DFT results

Crystal; Space group; System; Method; Remark; Result; expt.
Pt-Cu compound Pt2Cu; -; (0001) film, thickness ~13 Å, Au replacing the outermost Pt atoms; HSE06; -; density of states within about 0.2 eV of the Fermi level 0.312 states/eV per atom; -
La-Au-Ag-Ga compound LaAu4AgGa2; R-3m; (11-20) surface, slab thickness = 8.9 Å; r2SCAN+D4; -; surface energy 1.07 J/m²; -
ScSe; P-6m2; Br substituting for Se, 1 in 18; PET-OMat-S (machine-learned potential); -; substitution energy 0.88 eV; -
BaLaPd2Sb2 (barium lanthanum palladium antimonide); P-3m1; (11-20) surface, slab thickness = 9.1 Å; PBEsol; -; work function 3.50 eV; -
SrAg2Te2 (strontium silver telluride); I4/mmm; (1 0 0) surface, slab thickness = 4.2 Å; HSE06; -; theoretical band gap 1.03 eV; -
Ti4As3 (titanium arsenide); I-43d; Ga_As, substituted fraction x = 1/12; r2SCAN; -; density of states within about 0.4 eV of the Fermi level 0.701 states/eV per atom; -
SrOs2O6 (strontium osmium oxide); P-31m; (10-11) surface, slab thickness = 13.6 Å; vdW-DF3-opt2; doubtful: it includes the strain energy of another functional's geometry; surface energy 0.92 J/m²; -
Hf2CoCuGe2; P3m1; -; PET-OMat-S (machine-learned potential); -; "shear modulus (Hill average) 77.97 GPa; Young's modulus (Hill average) 197.3 GPa; elastic constant C11 252.4 GPa; elastic constant C12 107.6 GPa; elastic constant C13 89.41 GPa; elastic constant C33 196.3 GPa"; -
tantalum carbide; I4/mmm; B_C, -1.6% biaxial strain in the (001) plane, 1/16 doping; PBEsol; -; "lattice constant a 3.092 Å; lattice constant c 4.477 Å; mean distance from the doped site to its 6 nearest neighbours 2.213 Å; change in volume per atom 0.328 %"; -
Mg3Y3CuGe2 (magnesium yttrium copper germanide); P-62m; neutral Cu_Y, 27-atom supercell, referenced to the pure elements; PET-OMat-S (machine-learned potential); -; defect formation energy 2.71 eV; -
AlSiP3; Pnma; (1 0 0) surface, slab thickness = 8.8 Å; HSEsol; doubtful: the cells may differ in a second way, such as a distortion that only some of them made, so their differences needn't come from the stated change; theoretical band gap 1.05 eV; -
V2RhC; P63/mmc; (11-20) surface, 5.7 Å film; r2SCAN; -; "mean distance to the nearest neighbour 2.102 Å; distance between the film's outermost nuclei 4.511 Å; shortest distance between two atoms 1.963 Å"; -
Mo4WS4Se6; -; As_S (site 4 of 4) in a sheet, x_As = 25%; PBEsol; doubtful; work function 5.56 eV; -
Au3Cu; P63/mmc; -; WC; -; volume 16.1 Å³ per atom; Au3Cu (Pm-3m): volume = 15.58 Å³/atom (diffraction)
La-Zn-Ga-Al compound La2ZnGa3Al4; P-4m2; Hg_Ga (5-fold site), substituted fraction x = 1/12; PET-OMAD-S (machine-learned potential); -; substitution energy -0.07 eV; -
Heusler AlNi2Hf; Fm-3m; (1 1 0) surface, slab thickness = 10.6 Å; HSE12s+SOC; -; density of states within about 0.2 eV of the Fermi level 0.444 states/eV per atom; -